Calculated properties

Task: estimate the DFT (PBE) result for Si2GeN4 (No. 11) (+3.6% [100]/[010] shear strain).
Answer: harmonic mean of the directional hole effective masses 1.143 m₀, ΔE vs. the undeformed cell 3.716 meV per atom and shear stress component 2.920 GPa

Task: estimate the SevenNet-l3i5 (machine-learned potential) result for Mn2ZnAl (No. 123) (remark: doubtful: it relaxed to a cell whose proportions differ from the given one's by over 8%).
Answer: volume 13.0 A^3/atom

Task: estimate the DFT (LDA) result for CsK2 (P63/mmc) (-2% biaxial strain in the (0001) plane).
Answer: unit-cell parameter a 8.299 Å, lattice parameter c 14.46 Å, density 1.626 g/cm³, average nearest-neighbor distance 4.398 Å, minimum first-shell distance around Cs 4.877 Å and distance from Cs to its farthest first-shell neighbor 5.413 Å

Q: What does SCAN give for TiHf2NbO8 (No. 3) (remark: doubtful: the average over energy may be far from the value at the Fermi level itself, and can even change the other way)?
A: The density of states N(E) averaged over approximately EF ± 0.4 eV is 0.228 states/eV per atom and the spin polarization near EF is 82.10 %.

Task: estimate the MACE-MPA-0 (machine-learned potential) result for Y2PTe2Se (No. 164).
Answer: bulk modulus K 64 GPa

Task: estimate the EAM (force field) result for FeCoNi (No. 44) ([010] axis strained by +1%, remaining dimensions unchanged).
Answer: ΔE vs. the undeformed cell 0.682 meV per atom and uniaxial stress (tension positive) 1.923 GPa

Task: estimate the DFT (PBEsol) result for CaIn2 (P63/mmc).
Answer: unit-cell parameter a 4.874 Å, lattice parameter c 7.638 Å, density 5.700 g/cm³, average nearest-neighbor distance 3.008 Å, minimum first-shell distance around Ca 3.211 Å and distance from Ca to its farthest first-shell neighbor 3.819 Å
Experiment gives it a = 4.895, c = 7.75 Å (CaIn2 type).

Task: estimate the DFT (PBE) result for ordered In0.25Al0.75Sb (No. 25) (remark: doubtful).
Answer: εs 16.4

Q: What does DFT (PBEsol) give for Ga7P3Sb4 (R3m) (+1% uniaxial strain along [0001])?
A: The volume is 24.9 A^3/atom.

Task: estimate the WC result for InAlN2 (P3m1).
Answer: calculated smallest direct gap 0.866 eV
Experiment gives Al0.5In0.5N (alloy, wurtzite, P63mc) an optical gap of 2.56 eV (film, sputtered on sapphire, degenerate n-type 10^20-10^21 cm-3, Burstein-Moss shifted).

Q: What does PBE0 give for indium trifluoride (No. 221)?
A: The calculated smallest direct gap is 7.578 eV.
Experiment gives InF3 (R-3c) a band gap of 8.2 eV.

Task: estimate the Stillinger-Weber (force field) result for 10H-zinc monosulfide (under biaxial strain of +0.8% in the (10-10) plane).
Answer: volume 19.9 A^3/atom
In the lab, unstrained ZnS (10-layer polytype, P63mc) shows a volume of 19.76 Å³/atom (diffraction).

Task: estimate the PET-OMat-S (machine-learned potential) result for Li6CoSn2 (No. 189).
Answer: C44 11.35 GPa, Poisson's ratio νH in the Hill approximation 0.265, isotropic aggregate VP 3.987 km/s, shear sound speed (polycrystalline) 2.253 km/s and Debye characteristic temperature from elastic data 285.3 K

Task: estimate the PET-OMat-S (machine-learned potential) result for ordered PdGe0.5Si0.5 (No. 31).
Answer: G_VRH 45.24 GPa and polycrystalline Young's modulus (Hill) 122.1 GPa

Q: What does DFT (PBEsol) give for ordered Ge0.75Sn0.25 (No. 186)?
A: The volume is 25.7 A^3/atom.

Task: estimate the DFT (LDA) result for WTeMo2O12 (No. 44).
Answer: unit-cell parameter a 7.518 Å, b 7.522 Å, lattice parameter c 7.607 Å, density 5.367 g/cm³ and average nearest-neighbor distance 1.852 Å

Q: What does DFT (PBE) give for tin(IV) oxide (No. 180) (at a pressure of 6 GPa)?
A: The calculated smallest direct gap is 1.911 eV.
Measurements on SnO2 (P42/mnm) at ambient pressure find a band gap of 3.5 eV (approximate).

Q: What does DFT (PBEsol) give for BaHfIr6Si4 (No. 191)?
A: The volume is 16.3 A^3/atom.

Q: What does DFT (PBEsol) give for orthorhombic dicobalt silicide?
A: The unit-cell parameter a is 4.807 Å, the b is 3.670 Å, the lattice parameter c is 6.972 Å, the density is 7.880 g/cm³ and the average nearest-neighbor distance is 2.280 Å.
In the lab, it shows a = 4.918, b = 3.738, c = 7.109 Å (diffraction, on the paper's own axes) and a density of 7.46 g/cm³ (X-ray).

Task: estimate the DFT (PBEsol) result for Ni3In3Sb2 (Pmm2) (on the lattice of Ag3In3Sb2).
Answer: density of states N(E) averaged over approximately EF ± 0.2 eV 0.825 states/eV per atom

Task: estimate the rev-vdW-DF2 result for a two-dimensional crystal of ordered W0.5Mo0.5VO5 (biaxial strain ε∥ = -0.5%).
Answer: IP 5.83 eV

Q: What does HSE06@PBE give for CaZnO2 (P3m1)?
A: The calculated bandgap is 3.25 eV.

Q: What does DFT (PBEsol) give for ordered Hg0.25Cd0.75S (No. 6) (at a pressure of 4.5 GPa)?
A: The conduction-band effective mass is 0.09 m₀.

Q: What does DFT (r2SCAN) give for willemite-II Si3N4 (I-43d) (-1% biaxial strain in the (001) plane)?
A: The calculated bandgap is 4.70 eV.
As measured, unstrained Si3N4 (amorphous) has a band gap of 5.0 eV (298 K).